Computed values

Within r2SCAN, Ga₂AgMg₂ (P4/mbm) is found to have a V/N of 19 A^3/atom.

Pd₅FeAs (P4/mmm) was studied in r2SCAN, where its V/N equals 15 A^3/atom.

Fe₂CaSiP (I4mm) was studied in r2SCAN, where its V/N equals 15 A^3/atom.

Cr₃Mo₂V (Cmmm) was studied in r2SCAN, where its V/N equals 13 A^3/atom.

SnMnCu₂SeS₃ (Cm) was studied in r2SCAN, where its V/N equals 21 A^3/atom.

Within r²SCAN+U, CrAg₃Br₂F₆ (P-1) is found to have a V/N of 17 A^3/atom.

Within r2SCAN, AlRuCe₂ (P6₃cm) is found to have a V/N of 22 A^3/atom.

TiMn₃MgO₈ (Cm) was studied in r²SCAN+U, where its V/N equals 11 A^3/atom.

Ir₂V₂GeSi (Pm) was studied in r2SCAN, where its V/N equals 16 A^3/atom.

ReCoO₄ (Cmmm) was studied in r²SCAN+U, where its V/N equals 11 A^3/atom.

Within r²SCAN+rVV10, SnBa₂Te₃ (C2/c) is found to have a V/N of 40 A^3/atom.

TlIBr (I4/mmm) was studied in r²SCAN+rVV10, where its V/N equals 38 A^3/atom.

InPdNiHf (F-43m) was studied in r2SCAN, where its V/N equals 16 A^3/atom.

CoSr₂O₄ (Cmce) was studied in r²SCAN+U, where its V/N equals 13 A^3/atom.

Within r²SCAN+rVV10, InBrCl₄ (C2/c) is found to have a V/N of 32 A^3/atom.

Within r²SCAN+U, NiNaCs₂F₆ (C2/m) is found to have a V/N of 17 A^3/atom.

Na₅B₂P₃O₁₃ (P2₁) was studied in r2SCAN, where its V/N equals 12 A^3/atom. When it is measured, the volume is 11.79 Å³/atom (diffraction).

Ga₄Ba₃Si₂ (C2/m) was studied in r2SCAN, where its V/N equals 27 A^3/atom.

Within r2SCAN, CaPd4Ga2 (P42/mnm) is found to have a V/N of 17 A^3/atom.

Within r²SCAN+U, WCr₄F₁₂ (I4/mmm) is found to have a V/N of 15 A^3/atom.

GaZnAuZr (Pmmm) was studied in r2SCAN, where its V/N equals 17 A^3/atom.

Within r2SCAN, ScErO₂Te (P2₁/m) is found to have a V/N of 18 A^3/atom.

CrK₂Br₄ (P4/mmm) was studied in r²SCAN+U+rVV10, where its V/N equals 33 A^3/atom.

InZnLiF₆ (P4₂nm) was studied in r2SCAN, where its V/N equals 12 A^3/atom.

Within r²SCAN+rVV10, AgNaCsAs (P2₁/m) is found to have a V/N of 32 A^3/atom.

Within r2SCAN, Sn₃FeZr₅ (P6₃/mcm) is found to have a V/N of 21 A^3/atom.

Within r²SCAN+rVV10, C₁₁H₁₂ClFN₂O₂ (P-1) is found to have a V/N of 9 A^3/atom.

InMoTi₆ (R-3m) was studied in r2SCAN, where its V/N equals 18 A^3/atom.

TaCrGe (P-62m) was studied in r2SCAN, where its V/N equals 15 A^3/atom.

IrZr (P2₁/m) was studied in r2SCAN, where its V/N equals 18 A^3/atom. As measured, IrZr (Pm-3m) has a volume of 18.26 Å³/atom (diffraction).

Within r2SCAN, Al₄NiFe₃ (P2/m) is found to have a V/N of 12 A^3/atom.

Within r2SCAN, ZnB9N (R-3m) is found to have a V/N of 8 A^3/atom.